Computed values

r2SCAN+rVV10 predicts that Ag incorporated on the Pd sublattice in Ca2PdCuP2 (space group P-6m2) (1 out of 4) (remark: doubtful) has a density of states within about 0.4 eV of the Fermi energy of 0.185 states/eV per atom.
r2SCAN+D3(BJ)+SOC predicts that a neutral vacant Si site (8-fold site) in SrRh4Si3 (space group P4/mmm) (32-atom simulation cell, with respect to the elemental phases) (remark: doubtful: it includes the strain energy of another functional's geometry) has a formation enthalpy of 5.26 eV.
MACE-MPA-0 (machine-learned potential) predicts that a neutral vacant Sn site in Cs2Sn2O3 (space group R-3m) (28-atom simulation cell, with respect to the elemental phases) has a formation enthalpy of 2.04 eV.
HSE06 gives a (010)-oriented PbSbO2I surface (space group P21/m) (t_film = 10.6 Å) an E_vac − E_VBM of 5.92 eV.
LDA predicts that the (110) surface of MgTiIrGa (space group F-43m) (10.9 Å film) (remark: doubtful: it includes the strain energy of another functional's geometry) has a surface energy γ of 2.09 J m⁻².
PET-OMAD-S (machine-learned potential) gives Mg4Zr4Cu3AgIn4 (space group P-43m) an average volume per atom of 18.9 Å3/atom.
LDA gives a (110)-oriented Rh2Pt3 surface (space group I4/mmm) (t_film = 7.7 Å) a density of states within about 0.2 eV of the Fermi energy of 1.696 states/eV per atom.
PET-MAD-S 1.6 (machine-learned potential) gives ordered LaAs0.5P0.5 (space group P4/mmm) an average volume per atom of 28.2 Å3/atom.
MACE-MPA-0 (machine-learned potential) predicts that a neutral vacant Sc site (site 1 of 3) in Sc3InGa2N6 (space group Amm2) (24-atom simulation cell, with respect to the elemental phases) has a formation enthalpy of 7.10 eV.
N12 gives Pb incorporated on the Al sublattice (4-fold site) in Al4Hf2NbC6 (space group R-3m) (1 out of 16) a density of states within about 0.4 eV of the Fermi energy of 0.153 states/eV per atom.
r2SCAN-L gives Ga incorporated on the Al sublattice in TaIr3Al2 (space group P4/mmm) (1 out of 8) (remark: doubtful: it includes the strain energy of another functional's geometry) an energy of substitution of 1.11 eV.
r2SCAN+SOC predicts that the (100) surface of MoGeSi (space group P4/nmm) (8.5 Å film) has a calculated energy band gap of 0.00 eV.
HSE06 gives a (11-20)-oriented ordered Cd0.2Hg0.2Zn0.6Te surface (space group R3m) (t_film = 6.6 Å) a calculated smallest valence-to-conduction band gap at the same k-point of 2.159 eV.
PBEsol predicts that Rh3Si (space group I4/mcm) has a c33 of 435.9 GPa, a c44 of 91.17 GPa, a Poisson's ratio (Hill) of 0.331, a longitudinal wave velocity of the polycrystalline aggregate of 6.165 km/s, a vt (polycrystal) of 3.099 km/s and a Debye temperature (elastic) of 438.4 K.
rVV10 predicts that Mg incorporated on the Zr sublattice in zirconium trisulphide (space group P21/m) (1 out of 8) has an energy of substitution of 3.71 eV.
r2SCAN gives a (10-10)-oriented RhPdO2 surface (space group R-3m) (t_film = 5.2 Å) a surface energy γ of 1.81 J m⁻².
HSE06 predicts that the (110) surface of HfZr3N4 (space group P4/mmm) (6.8 Å film) has a density of states within about 0.2 eV of the Fermi energy of 0.264 states/eV per atom.
SCAN predicts that Ti3Al (space group P63/mmc) has a calculated gap between the highest occupied and lowest unoccupied levels of 0.000 eV.
HSE06+D3 gives a sheet of InS (space group R-3m) (2 layers) a calculated smallest valence-to-conduction band gap at the same k-point of 2.243 eV and a hole effective mass (harmonic mean over directions) of 6.048 m_e. Experiment gives bulk InS (Pnnm) a smallest direct gap of 2.44 eV (single crystal, 300 K, optical measurements).
vdW-DF2 predicts that Al2B2PSbAs2 (space group P1) (remark: doubtful: it includes the strain energy of another functional's geometry) has an alloy formation enthalpy from the Cm parent compounds Al2B2PAs3 and Al2B2PSb3 of 56.71 meV atom⁻¹.
HISS+SOC gives a (010)-oriented Cd2HgO3 surface (space group Imm2) (t_film = 21.7 Å) an E_vac − E_VBM of 6.82 eV.
HSE06 predicts that KF (space group Pm-3m) has a calculated smallest valence-to-conduction band gap at the same k-point of 8.615 eV. When KF (rocksalt, Fm-3m) is measured, the band gap is 10.7 eV.
GAM gives Ti4Ru3 (space group R-3) (remark: doubtful: the average over energy may be far from the value at the Fermi level itself, and can even change the other way) a density of states within about 0.4 eV of the Fermi energy of 0.699 states/eV per atom.
HSE06 predicts that ordered Hf2.5Ti0.5Rh2 (space group P4/mmm) (remark: doubtful: it includes the strain energy of another functional's geometry) has a ΔHf of -0.80 eV/atom.
N12-SX predicts that ordered Sn0.5Ge0.5S0.25Te0.75 (space group Pm) has a calculated largest energy gap near the Fermi level of 0.838 eV and a calculated gap between the highest occupied and lowest unoccupied levels of 0.838 eV.
HSE06 predicts that CeCuOTe (space group P4/nmm) has a highest spin moment of any atom of 0.917 μ_B.
rev-vdW-DF2 predicts that S incorporated on the Se sublattice (next to 1 Hf and 2 Sn) in Hf2ZrSn2Se10 (space group P-1) (1 out of 20) (remark: doubtful: it includes the strain energy of another functional's geometry) has an energy of substitution of -0.30 eV.
r2SCAN predicts that SrGa2S2Se2 (space group Cccm) has a calculated largest energy gap near the Fermi level of 2.618 eV and a calculated gap between the highest occupied and lowest unoccupied levels of 2.618 eV.
r2SCAN predicts that Zr2Sn (space group P63/mmc) has a density of states within about 0.4 eV of the Fermi energy of 0.561 states/eV per atom.
LDA gives the (110) surface of Pb6S5Te (space group P2/m) (7.3 Å film) a CBM depth below vacuum of 4.36 eV.
AM05 gives Si incorporated on the P sublattice (next to 4 Al) in ordered In0.4Al0.6P0.4As0.6 (space group Cm) (1 out of 6) (remark: doubtful: it includes the strain energy of another functional's geometry) an energy of substitution of 1.96 eV.
PBEsol predicts that Lu substituting for Y in YMnCrSi2 (space group I-4m2) (1 in 5) has a length of lattice vector a of 3.853 Å, a cell length c of 10.36 Å, a doped-site bond distance d_avg, averaged over the 16 nearest neighbours of 3.097 Å and a per-atom volume change ΔV/V0 of -0.805 %.